DFT results

Formula  Space group  Case  lab value  Functional  Result
ZrCo₄Sn  F4̄3m, #216  -  -  MACE-MPA-0 (machine-learned potential)  energy of formation -0.21 eV per atom
MgGa2S3Se  P1  -  -  r²SCAN  density 3.484 g/cm³; mean distance to the nearest neighbour 2.327 Å; lattice constant a 5.548 Å; lattice constant b 5.622 Å; lattice constant c 6.457 Å; mean distance from the Mg site to its 4 nearest neighbours 2.491 Å
Na2YInO4  P2/m  -  -  r²SCAN  density 4.981 g/cm³; mean distance to the nearest neighbour 2.292 Å; lattice constant a 5.710 Å; lattice constant b 3.330 Å; lattice constant c 5.828 Å; β of the conventional cell 109.3 °
InTe (indium(II) telluride)  C2/m, #12  -  InTe (tetragonal, I4/mcm): density = 6.29 g/cm³  r2SCAN+D3(BJ)  lattice constant a 7.491 Å; lattice constant b 4.325 Å; lattice constant c 9.260 Å; density 5.574 g/cm³; mean distance to the nearest neighbour 2.812 Å; mean distance from Te to its 3 nearest neighbours 2.848 Å
Ta₂GaC  R3m, #160  -  -  r²SCAN  lowest optical phonon at the zone centre (negative if imaginary) 110.3 cm⁻¹
pyrochlore Lu₂V₂O₇  -  -  net moment = 0.176 μB/atom (at 5 K, by magnetisation measurements, on a polycrystal)  r2SCAN-L  net moment 0.18 μB per atom
In₃GaSe₃S  R3m, #160  [11̄00], [0001] shear strain component = +1.5%  -  rev-vdW-DF2  calculated band gap 0.19 eV
AgCu₂VSe₄  P4̄2m, #111  -  -  PBEsol+U  calculated smallest direct gap 1.238 eV
Ta₂MoO₈  Cmm2, #35  -  -  HSE06  calculated band gap 2.47 eV
NiCu₂Al  P4/mmm, #123  -  -  r2SCAN+rVV10  density of states within about 0.2 eV of the Fermi level 0.443 states/eV per atom; mean Fermi velocity 5.715 10⁵ m/s
TiMoCN  P4mm, #99  -  -  r²SCAN  energy of formation -0.81 eV per atom
NbNi₂  Immm, #71  -  -  PET-OMat-S (machine-learned potential)  volume 13.2 Å³ per atom